Simulation summary

At the PBE+D3(BJ) level, Mo4SSeTe6 (Pm) (-1% uniaxial strain along [010]) shows a hole conductivity effective mass (directional harmonic mean) of 1.483 m_0, a strain energy per atom of 1.099 meV/atom and a longitudinal stress in uniaxial tension (+) or compression (−) of -1.485 GPa.
At the DFT (PBE) level, ordered Ba₀.₅Ca₀.₅F₂ (R-3m, no. 166) shows a hole conductivity effective mass (directional harmonic mean) of 3.707 m_0.
At the WC level, PdPtCs₄C₄ (P-3m1, no. 164) shows a hole conductivity effective mass (directional harmonic mean) of 0.488 m_0.
According to DFT (PBE), ordered Al₀.₇₅Ga₀.₂₅N (P3m1, no. 156) has a hole conductivity effective mass (directional harmonic mean) of 0.779 m_0.
According to DFT (PBE), HfZrCa₂O₆ (P4mm, no. 99) (remark: doubtful) has a hole conductivity effective mass (directional harmonic mean) of 1.655 m_0.
At the LDA+U level, FeAgK₂F₆ (Fm-3m, no. 225) (remark: not the ground state; doubtful) shows a hole conductivity effective mass (directional harmonic mean) of 1.431 m_0.
According to DFT (PBEsol), cubic perovskite barium zirconate (at 6 gigapascals) (remark: doubtful) has a hole conductivity effective mass (directional harmonic mean) of 1.105 m_0.
Experiment gives GeS (orthorhombic layered, Pnma) a hole mass of 2.44 m_e (along c, 77 K, ARPES). According to DFT (PBE), germanium monosulfide (GeS) (R3m, no. 160) has a hole conductivity effective mass (directional harmonic mean) of 0.227 m_0, a G_VRH of 27.87 GPa, an E_Hill of 67.29 GPa, an elastic constant C11 of 105.5 GPa and an elastic constant C12 of 28.10 GPa.
At the AM05 level, ZnPt₃O₆ (Cmmm, no. 65) (remark: doubtful: the gap is so narrow that the bands may be inverted) shows a hole conductivity effective mass (directional harmonic mean) of 0.892 m_0.
According to DFT (PBEsol), Li₄BN₂Cl (P4/mmm, no. 123) (remark: doubtful) has a hole conductivity effective mass (directional harmonic mean) of 1.747 m_0.
At the WC level, ZrSi₅C₆ (P31m, no. 157) shows a hole conductivity effective mass (directional harmonic mean) of 1.091 m_0.
According to PBEsol+U, AlSc₃Zn₂O₈ (R-3m, no. 166) has a hole conductivity effective mass (directional harmonic mean) of 0.953 m_0.
At the revPBE+D3(BJ) level, GaIn₃Se₂S₂ (P3m1, no. 156) shows a hole conductivity effective mass (directional harmonic mean) of 0.260 m_0.
According to optB88-vdW, HfZrSiO₆ (P2, no. 3) (remark: doubtful) has a hole conductivity effective mass (directional harmonic mean) of 2.362 m_0.
At the DFT (PBEsol) level, ZrGe3Si2N8 (C2) (+3% biaxial strain in the (001) plane, other dimensions held) (remark: doubtful) shows a hole conductivity effective mass (directional harmonic mean) of 1.956 m_0 and a strain energy per atom of 24.79 meV/atom.
According to DFT (PBE), NaRbSe (F-43m, no. 216) (remark: doubtful) has a hole conductivity effective mass (directional harmonic mean) of 2.442 m_0.
At the DFT (PBEsol) level, an ultrathin sheet of Ge₂SbScSe₅ (ε_biax = +1% in plane) (remark: doubtful) shows a hole conductivity effective mass (directional harmonic mean) of 0.281 m_0.
According to DFT (r2SCAN), TiZrCa₂O₆ (I4/m, no. 87) (remark: doubtful) has a hole conductivity effective mass (directional harmonic mean) of 0.754 m_0.
According to PBEsol+D3, GaIn₃TeSe₃ (Pm, no. 6) ((001) biaxial strain, ε = -0.75%) has a hole conductivity effective mass (directional harmonic mean) of 0.154 m_0.
At the DFT (PBE) level, VNbO₅ (Cm, no. 8) (ε_biax = -3.6% in the (001) plane, all other strains zero) (remark: doubtful) shows a hole conductivity effective mass (directional harmonic mean) of 1.981 m_0.
According to GLLB-SC, PbTlI₂Br (P2₁/m, no. 11) has a hole conductivity effective mass (directional harmonic mean) of 0.407 m_0.
At the DFT (PBEsol) level, SeTiO₄ (Cmmm, no. 65) shows a hole conductivity effective mass (directional harmonic mean) of 1.634 m_0.
According to SCAN, TiAl₂SrO₆ (P4/mmm, no. 123) has a hole conductivity effective mass (directional harmonic mean) of 0.655 m_0.
At the optB88-vdW+U level, ZnSnO₂ (P4mm, no. 99) (at 3 gigapascals) shows a hole conductivity effective mass (directional harmonic mean) of 0.691 m_0.